First-principles data

rhombohedral VPt₂Al₄ in R-3m, #166, +3% strain applied along the [1-100] axis by r²SCAN (remark: not the ground state; doubtful: the result may have an error that comes from the set-up or the analysis) => max. atomic spin moment m_s 2.327 μ_B
cubic C₄H₁₂Br₄FeP in F-43m, #216, P = 2 GPa by r²SCAN+D3(BJ) (remark: doubtful) => electron effective mass m* 6.85 mₑ
tetragonal Cs₂AgCuBr₆ in I4/mmm, #139, (001) biaxial strain, ε = +1% by HSE06 (remark: doubtful) => theoretical energy band gap 0.42 eV
tetragonal Nb₃Zn₂ in I4/mmm, #139, constrained to the Nb₃Au₂ lattice by LDA => density of states within about 0.2 eV of the Fermi energy 0.857 states/eV per atom
Si-III, +1.2% strain applied along the [001] axis by MS0 => V/N 18.4 A^3/atom [measured: unstrained Si (Ia-3): volume = 18.26 Å³/atom (diffraction)]
MgSiO3 in Pbca, +3% shear strain between [010] and [001] by PBEsol => lowest optical phonon frequency at Γ (imaginary shown as negative) 80.19 cm-1, average electronic part of the relative permittivity 2.923, isotropically averaged refractive index n(λ → ∞) 1.710 [measured: unstrained MgSiO3 (Pbca): electronic permittivity = 2.66 (along c, 60 K, polarised infrared reflectance); unstrained MgSiO3 (enstatite, Pbca): refractive index = 1.67 (single crystal, at 589 nm, mean index, natural gem mineral)]
orthorhombic ScGe₂ in Cmcm, #63, (001) biaxial strain, ε = -1.6% by r²SCAN => distance from scandium to the furthest atom in its first coordination sphere 3.028 Å, ε_zz (z normal to the (001) plane) 0.907 %
Au, +1.2% strain applied along the [110] axis by MS1 (remark: doubtful: the k-mesh, or the interpolation on it, may be too coarse) => strain energy per atom -0.578 meV per atom, uniaxial tensile stress (negative in compression) -0.509 GPa
MnRhAs in P-62m, spins up-up-down by rMS-RPBEl => total magnetic moment per atom 0.38 μB/atom
tetragonal Ru₈Ge in I4/mmm, #139 by PBEsol => heat of formation 0.05 eV per atom
tetragonal URuSn₅ in P4/mmm, #123 by HSEsol => theoretical energy band gap 0.00 eV
Ga3Al2N3Sb2 in Cm by optB88-vdW => density of states within about 0.2 eV of the Fermi energy 0.103 states/eV per atom